First-principles data

| formula | space group | case | method | remark | result | lab value |
|---|---|---|---|---|---|---|
| orthorhombic PtAgScO4 | Imma, No. 74 | neutral point defect v_O (next to 1 Ag, 2 Pt and 1 Sc), 28-atom cell | r²SCAN | - | calculated width of the largest electronic gap close to E_F 0.652 eV; calculated energy separation between the highest filled and lowest empty states 0.652 eV | - |
| orthorhombic VSe | Cmcm, No. 63 | point defect Co_V, 1 in 16 | HISS | doubtful | calculated width of the largest electronic gap close to E_F 2.997 eV | - |
| RbSiH3 | P21/m | neutral H vacancy (site 1 of 2), 30-atom cell | HISS | - | calculated width of the largest electronic gap close to E_F 2.270 eV; calculated energy separation between the highest filled and lowest empty states 2.270 eV; total spin magnetic moment of the cell 1 μB; largest single-site spin moment (m_max) 0.083 μB | - |
| cubic Sr6GeO8 | Fm-3m, No. 225 | - | CAM-B3LYP | - | calculated width of the largest electronic gap close to E_F 6.083 eV; calculated energy separation between the highest filled and lowest empty states 6.083 eV | - |
| tetragonal GaNaGeO4 | I-4, No. 82 | point defect N_O, 1 in 20 | HSE06 | - | calculated width of the largest electronic gap close to E_F 3.340 eV; calculated energy separation between the highest filled and lowest empty states 3.340 eV; total spin magnetic moment of the cell 1 μB; largest single-site spin moment (m_max) 0.690 μB | - |
| rhombohedral double perovskite TaBiBa2O6 | - | neutral point defect O_i, 40-atom cell | DD-r²SCANH | - | calculated width of the largest electronic gap close to E_F 4.797 eV; calculated energy separation between the highest filled and lowest empty states 4.797 eV | TaBiBa2O6 (R-3): band gap = 3.2 eV (film, 40 nm, optical absorption) |
| TeO3 | R-3c | Be substituting for Te, 1 in 8 | HSE06 | doubtful | calculated width of the largest electronic gap close to E_F 1.137 eV | undoped TeO3 (VF3-type rhombohedral (phase I, beta-TeO3), R-3c): band gap = 3.25 eV (powder) |
| K2PdF4 | P4/mmm | neutral K vacancy, 28-atom cell | HSE06 | doubtful: a hybrid seldom loses a moment, so this one has probably kept a false state from its start | calculated width of the largest electronic gap close to E_F 3.577 eV; calculated energy separation between the highest filled and lowest empty states 0.000 eV; total spin magnetic moment of the cell 0.000 μB; largest single-site spin moment (m_max) 0.000 μB | - |
| Ge3Si5 | I-42m | - | PBEsol | - | calculated width of the largest electronic gap close to E_F 0.376 eV; calculated energy separation between the highest filled and lowest empty states 0.376 eV | - |
| LiNbO3-type MgTiO3 | R3c | Au substituting for Ti, 1 in 8 | r²SCAN-L | - | calculated width of the largest electronic gap close to E_F 1.390 eV; calculated energy separation between the highest filled and lowest empty states 0.000 eV | undoped MgTiO3 (R-3): band gap = 3.7 eV (298 K) |
| cubic TiS2 | - | point defect La_Ti, 1 in 16 | HSE06 | - | calculated width of the largest electronic gap close to E_F 0.272 eV; calculated energy separation between the highest filled and lowest empty states 0.000 eV | undoped TiS2 (C6, P-3m1): optical gap = 0.7 eV (298 K, Ti1+xS2, x near 0) |
| monoclinic HfAl6SrO12 | C2, No. 5 | - | RS-DDH | - | calculated width of the largest electronic gap close to E_F 6.630 eV; calculated energy separation between the highest filled and lowest empty states 6.630 eV | - |
| tetragonal RuCaO4 | I4_1/amd, No. 141 | point defect Os_Ru, 1 in 8 | HSE06 | - | calculated width of the largest electronic gap close to E_F 1.852 eV; calculated energy separation between the highest filled and lowest empty states 1.852 eV; total spin magnetic moment of the cell 0.000 μB; largest single-site spin moment (m_max) 0.928 μB | - |
| monoclinic ZnSnO2 | Pm, No. 6 | - | HSE06 | - | calculated width of the largest electronic gap close to E_F 1.898 eV; calculated energy separation between the highest filled and lowest empty states 1.898 eV | - |
| trigonal Ba3Si6N2O12 | P-3, No. 147 | - | WC | - | calculated width of the largest electronic gap close to E_F 4.837 eV; calculated energy separation between the highest filled and lowest empty states 4.837 eV | optical gap = 5.25 eV (powder, Tauc plot with exponent 1/2, diffuse reflectance) |
| chalcopyrite-type CuPN2 | - | point defect In_Cu, 1 in 8 | PBEsol | - | calculated width of the largest electronic gap close to E_F 0.917 eV; calculated energy separation between the highest filled and lowest empty states 0.000 eV | - |
| orthorhombic CrLaS3 | Pnma, No. 62 | - | HSE06 | - | calculated width of the largest electronic gap close to E_F 0.728 eV; calculated energy separation between the highest filled and lowest empty states 0.728 eV; largest single-site spin moment (m_max) 3.068 μB | - |
| BaSr2AlO4F | I4/mcm | - | PBEsol | - | calculated width of the largest electronic gap close to E_F 4.534 eV; calculated energy separation between the highest filled and lowest empty states 4.534 eV | - |
| monoclinic ordered Cd0.6Zn0.4Te | Cm, No. 8 | point defect Pb_Cd (site 3 of 3), 1 in 9 | SCAN | - | calculated width of the largest electronic gap close to E_F 0.886 eV; calculated energy separation between the highest filled and lowest empty states 0.886 eV | Cd0.6Zn0.4Te (alloy, F-43m): band gap = 1.84 eV (film, 4.5 K, exciton photoluminescence plus binding energy) |
| orthorhombic InS | - | point defect Ir_In, 1 in 16 | r²SCAN | doubtful | calculated width of the largest electronic gap close to E_F 0.510 eV; calculated energy separation between the highest filled and lowest empty states 0.510 eV | undoped InS (β, orthorhombic, Pnnm): band gap = 2.07 eV (indirect) |
| Ba2ScRuO6 | Fm-3m | - | HSE06 | not the ground state | calculated width of the largest electronic gap close to E_F 1.889 eV; calculated energy separation between the highest filled and lowest empty states 1.889 eV; largest single-site spin moment (m_max) 2.112 μB | ordered moment = 2.04 μB (for Ru, 3 K, neutron powder diffraction) |
| KCrS2 | R3m | Pb substituting for Cr, 1 in 7 | HSE06 | - | calculated width of the largest electronic gap close to E_F 1.026 eV; calculated energy separation between the highest filled and lowest empty states 1.026 eV; total spin magnetic moment of the cell 17 μB; largest single-site spin moment (m_max) 3.026 μB | - |
| tetragonal CdCaK2Sb2 | P-4m2, No. 115 | point defect S_Sb, 1 in 8 | HSE06 | - | calculated width of the largest electronic gap close to E_F 0.925 eV; calculated energy separation between the highest filled and lowest empty states 0.000 eV | - |
| triclinic SnPb5SSe5 | P1, No. 1 | - | r²SCAN | - | calculated width of the largest electronic gap close to E_F 0.479 eV; calculated energy separation between the highest filled and lowest empty states 0.479 eV | - |